DFT results

Calculations on FeRuBa2O6 (space group Fm-3m, no. 225) with PBEsol yield an enthalpy of formation of -2.0 eV atom⁻¹. With PBEsol, we obtain for Pt12Rh3Ir (space group Imm2, no. 44) an average volume per atom of 16 Å3/atom. Calculations on C20H19NO4 (space group P-1) with TASK yield a theoretical E_g of 2.3 eV. Calculations on PbIn4 (space group P-3m1, no. 164) with PBEsol yield a lattice parameter a of 3.377 Å, a c of 13.50 Å, a calculated density of 8.302 g/cm³ and an average nearest-neighbour interatomic distance of 3.294 Å. With N12-SX, we obtain for CsGaSe3 (space group Cc) a theoretical lowest direct bandgap of 2.923 eV. Measurements on CsGaSe3 (P21/c) find an optical gap of 2.17 eV (at an unstated temperature, by diffuse reflectance, on a powder). With r²SCAN, we obtain for SnPb3Te4 (space group C2/m, no. 12) a lattice parameter a of 15.23 Å, a length of lattice vector b of 4.592 Å, a c of 7.958 Å, a calculated density of 7.578 g/cm³, an average nearest-neighbour interatomic distance of 3.223 Å and a conventional unit-cell parameter β of 100.1 deg. Calculations on In6AsS4 (space group Cmcm, no. 63) with SevenNet-l3i5 (machine-learned potential) yield a G_Hill of 9.38 GPa, a VRH Young's modulus of 24.54 GPa, a polycrystalline Poisson's ratio ν (Hill average) of 0.308, a longitudinal wave velocity of the polycrystalline aggregate of 2.600 km s⁻¹, an aggregate shear-wave velocity V_S of 1.368 km s⁻¹ and a Debye temperature Θ_D from the average sound velocity of 152.1 K. Calculations on RuNi2Pt12 (space group I4/m, no. 87) with PBEsol yield a magnetization M of 0.2 μB/atom. With PBEsol, we obtain for SnZn8 (space group I4/mmm, no. 139) an average volume per atom of 16 Å3/atom. With r²SCAN, we obtain for BaCu2SnGe (space group I4mm) a density of states within about 0.2 eV of the Fermi energy of 0.377 states/eV per atom. Calculations on C4H6N4O3S2 (space group P-1) (at 4 GPa) with r2SCAN+D3(BJ) yield a lattice parameter a of 5.004 Å, a length of lattice vector b of 8.378 Å, a c of 8.677 Å, a calculated density of 2.163 g/cm³, an average nearest-neighbour interatomic distance of 1.223 Å and a distance from oxygen to the closest atom in its first coordination shell of 1.233 Å. Measurements on C4H6N4O3S2 (P-1) find a = 5.282, b = 8.929, c = 9.352 Å (single crystal, 100 K, single-crystal X-ray diffraction, on the paper's own axes). With WC, we obtain for β-CuCNS (space group R3m, no. 160) an average volume per atom of 17 Å3/atom. Experimentally, CuCNS (Pbca) has a volume of 16.53 Å³/atom (diffraction). Calculations on Pt2HfSe6 (space group C2/m, no. 12) with rev-vdW-DF2 yield an average volume per atom of 23 Å3/atom. Calculations on Mo4WNb5 (space group P4/mmm, no. 123) with LDA yield a density of states within about 0.2 eV of the Fermi energy of 0.630 states/eV per atom. Calculations on WSn4S8Se2 (space group P3m1) with r2SCAN+rVV10 yield a calculated density of 5.252 g/cm³, an average nearest-neighbour interatomic distance of 2.557 Å, a lattice parameter a of 3.617 Å, a c of 29.95 Å and a ⟨d_NN⟩ (W site, 6-fold coordination) of 2.534 Å. Calculations on Pd6ScTe (space group P4/mmm, no. 123) with LDA yield a density of states within about 0.2 eV of the Fermi energy of 0.570 states/eV per atom. With HSE06, we obtain for In3Al2Sb3As2 (space group Cm) (at 2 GPa) an average volume per atom of 29 Å3/atom. Calculations on C14H14Cl2ZnN2O (space group P-1) (on the lattice of C14H14Cl2HgN2O) with r2SCAN+D3(BJ) (remark: doubtful) yield a CBM effective mass of 7.77 m_0. With HSE06, we obtain for Ni2Ru4Lu5Y (space group I4/mmm, no. 139) (P = 1.5 GPa) a density of states within about 0.4 eV of the Fermi energy of 0.358 states/eV per atom. Calculations on Cu9Ca2Sr (space group R-3m, no. 166) (biaxially strained by -1% in the (0001) plane) with r²SCAN yield a strain along the (0001) plane normal of 0.865 %. Calculations on MgCu2SiSe4 (space group Pmn21) (+3% biaxial strain in the (010) plane) with PBEsol yield an energy relative to the unstrained structure of 12.48 meV/atom and an avg. in-plane stress (+ = tension) of 3.112 GPa. Calculations on A-type yttrium(III) oxide (space group P-3m1, no. 164) (uniaxial [1-100] strain of -2.4%) with mBJ yield a CBM effective mass of 0.91 m_0. With r2SCAN+rVV10, we obtain for MoZrTi2S8 (space group P2/m, no. 10) a density of states within about 0.4 eV of the Fermi energy of 0.255 states/eV per atom, a near-E_F spin polarization of 56.65 % and a highest spin moment of any atom of 1.425 μ_B. Calculations on HfMnCu2S4 (space group I-42m, no. 121) (biaxially strained by +1% in the (010) plane) with LC-ωPBE yield a magnetization M of 0.0 μB/atom.